DFT results

* KSi<sub>2</sub>N<sub>3</sub> in #36: DFT-r2SCAN isochoric specific heat capacity (298 K) 0.673 J/g·K
* Ca<sub>3</sub>Fe<sub>2</sub>N<sub>4</sub> in #44, at a temperature of 300 K: DFT-r2SCAN 100 × F<sub>cubic</sub>/F<sub>harmonic</sub> at classical thermal displacements 16, percent of heat-carrying phonon scattering due to four-phonon processes 13, coherence contribution to lattice thermal conductivity in percent 7
* cubic rubidium nickel trifluoride in #221: r2SCAN+U formation energy from the elements -2.65 eV atom⁻¹
* AgMgPO4 in I-4, at 300 K: DFT-r2SCAN phononic part of the thermal conductivity 2.0 W m⁻¹ K⁻¹, isotopically pure lattice thermal conductivity 2.0 W m⁻¹ K⁻¹, lattice thermal conductivity including grain-boundary scattering (100 nm grains) 1.5 W m⁻¹ K⁻¹, thermal diffusivity α (lattice only) 1.0 mm²/s, constant-volume heat capacity 2.00 MJ/(m³ K), anharmonic phonon linewidth as a percentage of phonon frequency (weighted by heat capacity) 4.4
* BaMg<sub>2</sub>F<sub>6</sub> in #123: DFT-r2SCAN isochoric specific heat capacity (298 K) 0.638 J/g·K
* Co<sub>3</sub>SnGe<sub>2</sub> in #191: PBEsol+SOC highest phonon energy ħω_max 44 meV
* CaGa2Al2 in I4/mmm: DFT-r2SCAN Δa/a<sub>0</sub> in percent at a ΔV/V<sub>0</sub> of 1% 0.36, % change in c per 1% change in cell volume 0.27
* MgPd<sub>5</sub>P in #123: DFT-r2SCAN temperature coefficient of resistivity at 300 K 0.37 % per K, resistivity ρ at T = 77 K 1.7 μΩ-cm, 8 nm wire resistivity at 300 K along the best of three axes 18 μΩ-cm, current-weighted MFP at 300 K 18 nm, Drude lifetime τ<sub>D</sub> at T = 300 K 25 fs, Wiedemann–Franz electronic thermal conductivity at 300 K 66 W m⁻¹ K⁻¹
* ZrTiO4 in P2/c: DFT-r2SCAN mean optical dielectric constant 5.70, average static dielectric constant 27.4, average polar optical phonon (POP) energy 82 meV, average phonon energy ⟨ħω⟩ 49 meV [experimental value: ZrTiO4 (alpha-PbO2 type, Pbcn): static permittivity = 42.4 (ceramic, at 8.3 GHz)]
* In<sub>5</sub>S<sub>5</sub>Br in #31, n-type conduction: HSE06+SOC S (300 K, doping 1e+18 cm⁻³) -515 μV/K, S (300 K, doping 1e+19 cm⁻³) -320 μV/K, S (300 K, doping 1e+20 cm⁻³) -142 μV/K, S (300 K, doping 1e+21 cm⁻³) -17 μV/K
* Ca2ZnBi2 in Cmc21, electrons: HSE06+SOC S (600 K, doping 1e+18 cm⁻³) -23 μV/K, S (600 K, doping 1e+19 cm⁻³) -34 μV/K, S (600 K, doping 1e+20 cm⁻³) -82 μV/K, S (600 K, doping 1e+21 cm⁻³) -41 μV/K
* MgFeGeO4 in Imma: r2SCAN+U and HSE06 frequency of the strongest IR mode 348 cm^-1, absolute infrared intensity of the most intense band 753 km/mol, total integrated IR intensity 4269 km/mol, ω<sub>LO</sub>,max 789 cm^-1
* half-Heusler ScPtSb in F-43m: DFT-r2SCAN one-dimensional r.m.s. amplitude of vibration of scandium atoms at 0 K 0.042 Å, one-dimensional r.m.s. amplitude of vibration of platinum atoms at 0 K 0.031 Å, one-dimensional r.m.s. amplitude of vibration of antimony atoms at 0 K 0.033 Å
* RbTmS2 in R-3m, electrons: r2SCAN+SOC S (600 K, doping 1e+18 cm⁻³) -619 μV/K, S (600 K, doping 1e+19 cm⁻³) -421 μV/K, S (600 K, doping 1e+20 cm⁻³) -229 μV/K, S (600 K, doping 1e+21 cm⁻³) -79 μV/K
* Sr<sub>2</sub>TeF<sub>2</sub> in #139: DFT-r2SCAN one-dimensional r.m.s. amplitude of vibration of strontium atoms at 0 K 0.043 Å, one-dimensional r.m.s. amplitude of vibration of tellurium atoms at 0 K 0.041 Å, one-dimensional r.m.s. amplitude of vibration of fluorine atoms at 0 K 0.063 Å
* CsMgSb in #129: r2SCAN+rVV10 phonon free energy at 50 K 21 meV per atom, phonon free energy at 100 K 13 meV per atom, phonon free energy at 200 K -15 meV per atom, phonon free energy at 298 K -55 meV per atom, phonon free energy at 600 K -222 meV per atom, phonon free energy at 1000 K -503 meV per atom
* antiperovskite Sc3AlC in Pm-3m, electrons: HSE06+SOC largest ratio of power factor to scattering time at 300 K 3.4 ×10¹⁰ W/(m K² s), largest ratio of power factor to scattering time at 600 K 9.0 ×10¹⁰ W/(m K² s), largest ratio of power factor to scattering time at 900 K 18 ×10¹⁰ W/(m K² s)
* FeCoB in Fmmm: DFT-PBEsol a-axis resistivity at 300 K 12 μΩ-cm, resistivity ρ<sub>b</sub> at T = 300 K 17 μΩ-cm, ρ<sub>c</sub>(300 K) 22 μΩ-cm
* Ti4NbC4 in I4/m: DFT-r2SCAN transition temperature T<sub>c</sub> calculated with μ* set to 0.10 3.2 K, transition temperature T<sub>c</sub> calculated with μ* set to 0.16 0.80 K
* MgMn5O8 in I-4m2, at 600 K: r2SCAN+U 100 × F<sub>cubic</sub>/F<sub>harmonic</sub> at classical thermal displacements 22, percent of heat-carrying phonon scattering due to four-phonon processes 10, coherence contribution to lattice thermal conductivity in percent 11
* vanadium(IV) oxide(R): r2SCAN+U incompressibility 264 GPa [experimental value: VO2 (monoclinic M1, P21/c): bulk modulus = 194 GPa (single crystal, 300 K, single-crystal XRD equation of state)]
* CdGaSbS in #160: r2SCAN and r2SCAN+rVV10 total (electronic + ionic) dielectric constant 12.2
* Ca<sub>6</sub>ON<sub>2</sub>F<sub>3</sub> in #12: DFT-r2SCAN (remark: has imaginary modes; without LO-TO splitting) highest phonon wavenumber at q = 0 (without LO–TO splitting) 458 cm^-1
* BaSiTeO<sub>6</sub> in #149: DFT-r2SCAN phonon free energy at 50 K 79 meV per atom, phonon free energy at 100 K 77 meV per atom, phonon free energy at 200 K 69 meV per atom, phonon free energy at 298 K 55 meV per atom, phonon free energy at 600 K -23 meV per atom, phonon free energy at 1000 K -180 meV per atom